When Cs2YAgF6 (Fm-3m) ((110) biaxial strain, ε = +4.5%) is calculated with AM05, the theoretical lowest direct band-gap energy E_dir is 3.520 eV.
When NiAuSn8 (C222) (under biaxial strain of +2.4% in the (100) plane, other dimensions fixed) is calculated with SevenNet-l3i5 (machine-learned potential), the E(ε) − E(0) is 7.666 meV atom⁻¹ and the average in-plane stress (σ_xx + σ_yy)/2 (tensile > 0) is 1.885 GPa.
When ordered Hf0.25Zr0.75O2 (P-4m2) (uniaxial strain ∥ [110]: +2.4%) is calculated with DFT-PBE, the atomic volume is 11.7 Å³ per atom.
We ran optB88-vdW on C40 WSi2 ((0001) biaxial strain, ε = -3.6%) and found that its atomic volume is 13.2 Å³ per atom. Measurements on unstrained WSi2 (I4/mmm) find a volume of 13.48 Å³/atom (diffraction).
When ordered BiTa0.5Nb0.5O4 (Pm) (uniaxial strain ∥ [100]: -3%) is calculated with PBE0@PBE, the theoretical E_g is 4.10 eV.
We ran DFT-PBEsol on Ta (Im-3m) and found that its density of states N(E) averaged over approximately E_F ± 0.2 eV is 1.305 states/eV per atom, its mean Fermi speed is 6.128 10⁵ m/s, its Voigt–Reuss–Hill shear modulus is 70.37 GPa, its E_Hill is 189.8 GPa, its C11 is 291.1 GPa and its C12 is 168.5 GPa. Measurements on it find a shear modulus of 69.2 GPa (bcc, polycrystal, 298 K), a Young's modulus of 186.2 GPa (bcc), a C11 of 260.23 GPa (cubic, single crystal, 298 K) and a C12 of 160.8 GPa (single crystal, 300 K).
When FePtCo (P3m1) is calculated with EAM (force field), the Voigt–Reuss–Hill shear modulus is 48.37 GPa, the E_Hill is 133.0 GPa, the C11 is 282.4 GPa, the C12 is 152.1 GPa, the C13 is 114.2 GPa and the C33 is 269.2 GPa.
When CoAl5 (R-3c) is calculated with PET-OMat-S (machine-learned potential), the Voigt–Reuss–Hill shear modulus is 22.44 GPa, the E_Hill is 63.26 GPa, the C11 is 161.7 GPa, the C12 is 95.59 GPa, the C13 is 98.97 GPa and the C33 is 141.0 GPa.